DFT results

crystal  space group  theory  theoretical band gap Eg [eV]  expt.
scheelite-type O4ScV  I41/a, tetragonal  HSEsol  4.11  O4ScV (I41/amd): optical gap 3.49 eV (77 K, lowest band of the luminescence excitation spectrum)